DFT results

PBE+D3(BJ) run on BiSbTe3 in C2/m finished: cell length a = 20.21 Å, unit-cell edge length b = 4.327 Å, lattice constant c = 7.506 Å, crystal density = 7.277 g/cm³, average nearest-neighbor distance ⟨d_NN⟩ = 3.044 Å, β (conventional cell) = 97.09 degrees
SCAN run on Hg2Zn3S4Se in Imm2, (010) surface, 7.9 Å film (remark: doubtful: it includes the strain energy of another functional's geometry) finished: surface energy = 0.36 J m-2
PBE run on MgGeO3 in C2/m finished: mean nearest-neighbour (NN) separation for germanium = 1.754 Å
PBE run on CaO6PbTi2 in I-42m finished: volume per atom = 12.0 A^3/atom
MACE-MPA-0 (machine-learned potential) run on InN6Sc5 in Cmmm, neutral point defect V_{Sc} (site 1 of 3), 24-atom supercell, elemental reference states finished: formation energy = 8.16 eV
r2SCAN run on AlGa4P5 in I-4 finished: conduction-band effective mass = 0.33 m₀
PBEsol run on FeSb2, (010) film, about 13 Å thick, with P for the outermost Sb finished: density of electronic states g(E) within roughly 0.2 eV on either side of the Fermi level = 0.587 states/eV per atom, spin polarization around the Fermi energy = -13.98 %, maximum local spin moment = 0.728 μB
PET-MAD-S 1.6 (machine-learned potential) run on N2NbTa in Pmm2 finished: polycrystalline shear modulus in the Voigt-Reuss-Hill approximation = 214.6 GPa, polycrystalline Young's modulus (Hill) = 510.7 GPa, ν_H = 0.190
PBE+D3(BJ) run on SSeTi in P-3m1 finished: cell length a = 3.411 Å, lattice constant c = 11.40 Å
GLLB-SC run on SSeSn in P2/m, free-standing 2D crystal, 3L finished: theoretical direct band gap = 1.709 eV
PBEsol run on B2NP, free-standing 2D crystal (remark: doubtful: the cell and its end members may not have kept one structure) finished: enthalpy of mixing from the two-dimensional end members BN and BP of the same structure type = 401.8 meV per atom
MACE-MPA-0 (machine-learned potential) run on trigonal yttrium oxysulfide finished: volume per atom = 16.7 A^3/atom
PBE run on AlGa2InP4 in Aem2 finished: average distance between In and its 4 nearest neighbours = 2.553 Å
LDA run on Mg3S2Se in P3m1, point defect As_{S} (site 2 of 2), site fraction 1/8 finished: maximum local spin moment = 0.307 μB
PBEsol run on LaNbO4 in I41/a, (001) surface, 5.7 Å film finished: surface energy = 0.70 J m-2
MACE-MPA-0 (machine-learned potential) run on tetragonal WSi2 in I4/mmm, Mo substituting for W, under -1.2% of biaxial strain in the (001) plane, 1 in 9 finished: energy of substitution = -0.43 eV
PBEsol run on Ta2V in I4/mmm finished: density of electronic states g(E) within roughly 0.2 eV on either side of the Fermi level = 1.470 states/eV per atom, average Fermi velocity = 4.121 10⁵ m/s
r2SCAN+D4 run on AlAs4Ga4P in Imm2 (remark: doubtful: it includes the strain energy of another functional's geometry) finished: formation energy per atom = -0.49 eV atom⁻¹
PBEsol run on RbCd4As3 in R-3m, K substituting for Rb, 1 in 4 finished: density of electronic states g(E) within roughly 0.4 eV on either side of the Fermi level = 0.082 states/eV per atom
LDA run on AgAu3 in Pm-3m finished: density of electronic states g(E) within roughly 0.4 eV on either side of the Fermi level = 0.265 states/eV per atom, polycrystalline shear modulus in the Voigt-Reuss-Hill approximation = 32.43 GPa, polycrystalline Young's modulus (Hill) = 91.76 GPa, mixing enthalpy (reference states: Ag and Au, both in space group Fm-3m) = -48.26 meV per atom
HSE06@PBE run on Ag5Cl3Br2 in Immm finished: theoretical direct band gap = 2.249 eV
PET-OMat-S (machine-learned potential) run on Al5Cu2Ni3 in P4/mmm finished: lowest zone-center optical phonon frequency (negative if imaginary) = 88.23 cm-1
r2SCAN run on FeB-type hafnium monosilicide finished: cell length a = 6.862 Å, unit-cell edge length b = 3.770 Å, lattice constant c = 5.221 Å, crystal density = 10.16 g/cm³, average nearest-neighbor distance ⟨d_NN⟩ = 2.575 Å, shortest nearest-neighbor distance = 2.451 Å; vs measured: a = 6.889, b = 3.772, c = 5.223 Å (diffraction, on the paper's own axes), density 10.27 g/cm³ (FeB type)
LDA run on luzonite-type In3GaAs4 in P-43m finished: theoretical highest occupied to lowest unoccupied eigenvalue gap = 0.000 eV
PET-OMat-S (machine-learned potential) run on Pb6S5Se in C2/m finished: lowest zone-center optical phonon frequency (negative if imaginary) = 14.31 cm-1
WC run on Ba2NaOsO6 in Fm-3m, neutral O vacancy, 30-atom cell, from the pure elements (remark: doubtful: it includes the strain energy of another functional's geometry) finished: formation energy = 3.32 eV
r2SCAN run on CuPt-ordered AsIn2P, (11-20) surface, 4.2 Å thin film finished: IP = 5.47 eV
PBEsol run on Zr2HfGeO8 in I-4 finished: direction-averaged optical dielectric constant = 5.124
PBEsol run on Ni6TlAlN2 in P4/mmm finished: bulk modulus B_0 = 207 GPa
PBEsol run on SnSiC2 in P3m1, neutral C-on-Si antisite (site 3 of 3), 36-atom cell, from the pure elements finished: formation energy = 4.88 eV
LDA run on Hf3S3SeTe2 in P31m (remark: doubtful) finished: density of electronic states g(E) within roughly 0.2 eV on either side of the Fermi level = 0.106 states/eV per atom
HSE06@PBE run on GeO4Sn in F222 finished: theoretical band gap = 3.01 eV